First-principles data

According to HSE06, Eu3(BO3)2 (space group C2/c) has a clamped-ion dielectric permittivity ε(∞) of 3.43, a RI of 1.85, a n_max − n_min of 0.122, a sub-bandgap reflectance of 0.089 and an optical polarizability of 15.8 Å³ per formula unit. According to r2SCAN, In2Sn3S7 (space group P21/m) has a clamped-ion dielectric permittivity ε(∞) of 10.1, an ε_ion of 51.0, a RI of 3.18, a n_max − n_min of 0.369, a sub-bandgap reflectance of 0.271 and an optical polarizability of 50.0 Å³ per formula unit. At the HSE06 level, Cr3AlMn2Se8 (space group R-3m, rhombohedral) shows a clamped-ion dielectric permittivity ε(∞) of 8.25, a RI of 2.87, a n_max − n_min of 0.067, a sub-bandgap reflectance of 0.234 and an optical polarizability of 51.2 Å³ per formula unit. At the HSE06 level, B-Nb2O5 shows a clamped-ion dielectric permittivity ε(∞) of 5.18, a RI of 2.28, a n_max − n_min of 0.250, a sub-bandgap reflectance of 0.152 and an optical polarizability of 11.7 Å³ per formula unit. Experimentally, Nb2O5 (C2/c) has a refractive index of 2.64 (B, at 632.8 nm). According to r2SCAN, AgLaBaO3 (space group P21/m, monoclinic) has a clamped-ion dielectric permittivity ε(∞) of 4.19, an ε_ion of 11.2, a RI of 2.05, a n_max − n_min of 0.043, a sub-bandgap reflectance of 0.118 and an optical polarizability of 15.1 Å³ per formula unit. At the r²SCAN and r²SCAN+rVV10 level, KSbP2Se6 (space group P21, monoclinic) shows a clamped-ion dielectric permittivity ε(∞) of 6.74, an ε_ion of 5.18, a RI of 2.60, a n_max − n_min of 0.105, a sub-bandgap reflectance of 0.197 and an optical polarizability of 43.1 Å³ per formula unit. According to HSE06, Se (space group C2221, orthorhombic) has a clamped-ion dielectric permittivity ε(∞) of 7.07, a RI of 2.66, a n_max − n_min of 0.527, a sub-bandgap reflectance of 0.206 and an optical polarizability of 4.67 Å³ per formula unit. Experiment gives Se (amorphous) an electronic permittivity of 6.6 (298 K). Experiment gives Se (amorphous, glassy) a refractive index of 2.77 (at 640 nm). Experiment gives Se (trigonal, P3121) a size of the birefringence of 1.04. At the HSE06 level, beta-K2SO4-type Cs2SeO4 shows a clamped-ion dielectric permittivity ε(∞) of 2.51, a RI of 1.58, a n_max − n_min of 0.003, a sub-bandgap reflectance of 0.051 and an optical polarizability of 12.2 Å³ per formula unit. In experiments on it, the refractive index is 1.595. At the r2SCAN level, ScBi2YO6 (space group R3, rhombohedral) shows a clamped-ion dielectric permittivity ε(∞) of 5.17, an ε_ion of 25.2, a RI of 2.27, a n_max − n_min of 0.053, a sub-bandgap reflectance of 0.151 and an optical polarizability of 20.6 Å³ per formula unit. According to HSE06, zinc-blende BePo (space group F-43m) has a clamped-ion dielectric permittivity ε(∞) of 8.23, a RI of 2.87, a n_max − n_min of 0.000, a sub-bandgap reflectance of 0.233 and an optical polarizability of 8.53 Å³ per formula unit. At the HSE06 level, Cr3B7O13F (space group F-43c, cubic) shows a clamped-ion dielectric permittivity ε(∞) of 2.95, a RI of 1.72, a n_max − n_min of 0.000, a sub-bandgap reflectance of 0.070 and an optical polarizability of 20.7 Å³ per formula unit. According to HSE06, TiSr2O4 (space group P21/c, monoclinic) has a clamped-ion dielectric permittivity ε(∞) of 3.31, a RI of 1.82, a n_max − n_min of 0.046, a sub-bandgap reflectance of 0.084 and an optical polarizability of 11.2 Å³ per formula unit. Measurements on TiSr2O4 (I4/mmm) find an electronic permittivity of 4.5 (powder, infrared reflectivity fit). According to r2SCAN, BeCdS2 (space group Pna21, orthorhombic) has a clamped-ion dielectric permittivity ε(∞) of 5.31, an ε_ion of 3.45, a RI of 2.30, a n_max − n_min of 0.061, a sub-bandgap reflectance of 0.156 and an optical polarizability of 10.8 Å³ per formula unit. According to HSE06, BiAgCaF6 (space group P42nm, tetragonal) has a clamped-ion dielectric permittivity ε(∞) of 2.41, a RI of 1.55, a n_max − n_min of 0.047, a sub-bandgap reflectance of 0.047 and an optical polarizability of 11.8 Å³ per formula unit. At the HSE06 level, GeBr2F10 (space group P21/c, monoclinic) shows a clamped-ion dielectric permittivity ε(∞) of 2.36, a RI of 1.54, a n_max − n_min of 0.150, a sub-bandgap reflectance of 0.045 and an optical polarizability of 13.7 Å³ per formula unit. According to HSE06, Bi6TiO16P2 (space group C2, monoclinic) has a clamped-ion dielectric permittivity ε(∞) of 4.67, a RI of 2.16, a n_max − n_min of 0.081, a sub-bandgap reflectance of 0.135 and an optical polarizability of 45.4 Å³ per formula unit.